DFT results

DFT-r2SCAN gives Li3SbNi2O6 (C2/m) a volume per atom of 9.3 A^3/atom. Experiment gives it a volume of 9.40 Å³/atom (298 K, diffraction).
DFT-PBEsol predicts that TaTi2Si3 (P2/m) has a volume per atom of 14.6 A^3/atom.
DFT-r2SCAN predicts that ordered In0.5Ga0.5Sb (P3m1) has a volume per atom of 32.1 A^3/atom.
DFT-PBEsol gives Os2B3 (P63/mmc) a volume per atom of 9.5 A^3/atom.
DFT-r2SCAN gives Co12TiTa3 (Immm) (remark: doubtful) a volume per atom of 12.1 A^3/atom.
DFT-r2SCAN predicts that PdNb2Si2 (P4/mbm) has a volume per atom of 15.1 A^3/atom.
DFT-r2SCAN predicts that orthorhombic TlO4Cl (Pnma) has a volume per atom of 16.7 A^3/atom. Experimentally, it has a volume of 17.02 Å³/atom (diffraction).
r2SCAN+D3(BJ) predicts that WNb2ZrS8 (Pmm2) has a volume per atom of 19.8 A^3/atom.
DFT-r2SCAN gives In4Rh8Ca3Ba (R-3m) a volume per atom of 23.6 A^3/atom.
PET-OMat-S (machine-learned potential) predicts that Pd5Zn6 (C2/m) has a volume per atom of 15.3 A^3/atom.
DFT-r2SCAN gives Ni3Pd (C2/m) a volume per atom of 11.9 A^3/atom.
DFT-PBEsol predicts that WHf5 (Cmmm) has a volume per atom of 20.5 A^3/atom.
PET-OMAD-S (machine-learned potential) predicts that Hg3CdMgTe5 (Imm2) has a volume per atom of 34.3 A^3/atom.
PET-OMAD-S (machine-learned potential) predicts that SnPb4S5 (C2/m) has a volume per atom of 25.3 A^3/atom.
EAM (force field) gives PdPt3W2 (Pmm2) a volume per atom of 16.1 A^3/atom.
DFT-r2SCAN gives Zr8Ti3HfN4 (C2/m) a volume per atom of 17.2 A^3/atom.
DFT-r2SCAN gives Y2RuFe3 (P63/mmc) (remark: doubtful) a volume per atom of 17.1 A^3/atom.
AM05 gives SnGePt2O8 (Immm) a volume per atom of 11.0 A^3/atom.
r2SCAN+D3(BJ) gives Hf3SSe2Te3 (R3) a volume per atom of 27.5 A^3/atom.
DFT-r2SCAN gives Zn2Pd8Sb (C2/m) a volume per atom of 15.1 A^3/atom.
DFT-HSE06 predicts that K2NaLi3Ni2O4 (C222) has a volume per atom of 13.9 A^3/atom.
DFT-PBEsol gives CrK3H6 (Fm-3m) a volume per atom of 14.9 A^3/atom.
PET-MAD-S 1.6 (machine-learned potential) gives SnZn5CaLi5 (Cm) a volume per atom of 17.6 A^3/atom.
DFT-HSE06 gives Sr2Au3Ga (Pmm2) a volume per atom of 25.7 A^3/atom.